| Crystal | Space group | System | measured | Theory | Remark | Result |
|---|---|---|---|---|---|---|
| PdNi₅Al₆ | #12 | +1.5% isotropic strain within the (010) plane | - | PBEsol | - | average volume per atom 12.3 Å^3/atom |
| AuCuSnBi | #156 | -1% isotropic strain within the (11-20) plane | - | PBE | - | unit-cell parameter a 4.426 angstrom; c lattice constant 5.319 angstrom; density 10.71 g/cc; mean nearest-neighbor separation 2.723 angstrom; shortest center-to-vertex distance in the Cu coordination polyhedron 2.607 angstrom; distance from Cu to its farthest first-shell neighbor 2.858 angstrom |
| MoFeB₂ | #109 | - | - | PBE | - | ΔH_f -0.38 eV atom⁻¹ |
| Ba3PbNb2O9 | P63/mmc | -1% biaxial strain in the (0001) plane | - | PBEsol | - | unit-cell parameter a 5.906 angstrom; c lattice constant 16.24 angstrom; density 6.425 g/cc; mean nearest-neighbor separation 2.149 angstrom; shortest center-to-vertex distance in the O coordination polyhedron 1.875 angstrom; distance from O to its farthest first-shell neighbor 2.145 angstrom |
| Co₂AgAl₃ | #8 | at 3 gigapascals | - | SCAN | - | N(E) within ~0.2 eV of E_F 0.456 states/eV per atom |
| magnesium tin nitride | #160 | uniaxial strain ∥ [0001]: +3% | - | revPBE+D3(BJ) | - | strain energy per atom 8.053 meV atom⁻¹; applied uniaxial stress (σ > 0 for tension) 6.255 GPa |
| molybdic anhydride | - | atomically thin sheet, +0.5% equibiaxial in-plane strain | - | TPSS | - | E_vac − E_CBM 6.75 eV |
| CoPdNi₂Ge₄ | #6 | - | - | PBEsol | - | density 8.685 g/cc; mean nearest-neighbor separation 2.351 angstrom; unit-cell parameter a 5.402 angstrom; cell length b 3.423 angstrom; c lattice constant 5.927 angstrom; interaxial angle β in the conventional cell 90.45 degrees |
| ZrNi2 | Fd-3m | - | - | RPBE | - | N(E) within ~0.2 eV of E_F 1.041 states/eV per atom |
| PtSeTe | #156 | at 3 gigapascals | - | rVV10 | - | Fermi-level density of states 0.367 states/eV per atom |
| rock-salt LuS | Fm-3m | - | - | PBE | - | N(E) within ~0.2 eV of E_F 0.428 states/eV per atom; avg. Fermi velocity v_F 8.988 10⁵ m/s; G_VRH 44.06 GPa; Young's modulus (Voigt–Reuss–Hill average) 116.2 GPa; C11 263.1 GPa; C12 28.64 GPa |
| bismuth antimonide | #160 | - | - | PET-OMAD-S (machine-learned potential) | without LO-TO splitting | maximum zone-center phonon frequency (no LO-TO splitting) 116 cm^-1 |
| Hg₆S₅Se | #156 | - | - | PET-MAD-S 1.6 (machine-learned potential) | - | B_0 52 GPa |
| TiGe | #225 | - | - | PET-MAD-S 1.6 (machine-learned potential) | - | B_0 109 GPa |
| Ti₃SiO₄ | #44 | - | - | PBEsol | - | density 4.792 g/cc; mean nearest-neighbor separation 2.076 angstrom; unit-cell parameter a 2.739 angstrom; cell length b 11.85 angstrom; c lattice constant 5.034 angstrom; mean Si-site bond distance (CN = 4) 2.235 angstrom |
| NiCoB₂ | #11 | uniaxial [100] strain of -1.5%, laterally clamped | - | PBEsol | - | N(E) within ~0.2 eV of E_F 0.478 states/eV per atom; strain energy per atom 2.943 meV atom⁻¹; applied uniaxial stress (σ > 0 for tension) -8.374 GPa |
| scandium orthoaluminate | #160 | - | ScAlO3 (perovskite, Pnma): shear modulus = 140 GPa (isotropic aggregate) | PBEsol | - | hole eff. mass (directional harmonic avg.) 0.869 m_e; G_VRH 97.03 GPa; Young's modulus (Voigt–Reuss–Hill average) 251.5 GPa; C11 321.5 GPa; C12 154.3 GPa |
| ZrNbCSi | #160 | - | - | SCAN | - | calculated band gap 0.00 eV |
| PbSiO3 | R32 | - | - | GW (G0W0 from PBEsol) | - | calculated lowest direct bandgap 1.299 eV |
| Ba₂PbSnF₈ | #99 | - | - | PBE+D3 | - | calculated lowest direct bandgap 3.434 eV |
| AsP | - | sheet, -1.5% biaxial strain in its plane | - | HSE06@PBE | - | calculated lowest direct bandgap 1.145 eV |
| zirconium(IV) molybdate | - | atomically thin sheet, +3.2% in-plane uniaxial strain perpendicular to the shortest lattice vector, other dimensions fixed | - | PBEsol | - | mean nearest-neighbor separation 1.785 angstrom; thickness between the outermost atoms 6.800 angstrom; shortest center-to-vertex distance in the Mo coordination polyhedron 1.684 angstrom; distance from Mo to its farthest first-shell neighbor 1.805 angstrom |
| thallium monochloride | #63 | -0.5% isotropic strain within the (100) plane | unstrained TlCl (Pm-3m): density = 7 g/cm³ (288 to 298 K) | PBEsol | - | unit-cell parameter a 4.214 angstrom; cell length b 11.82 angstrom; c lattice constant 4.640 angstrom; density 6.890 g/cc; mean nearest-neighbor separation 2.939 angstrom; shortest center-to-vertex distance in the Tl coordination polyhedron 2.939 angstrom |
| lanthanum orthotantalate | #36 | -1.5% isotropic strain within the (001) plane | unstrained LaTaO4 (Cmc21): volume = 13.61 Å³/atom (diffraction) | PBE | - | average volume per atom 13.8 Å^3/atom |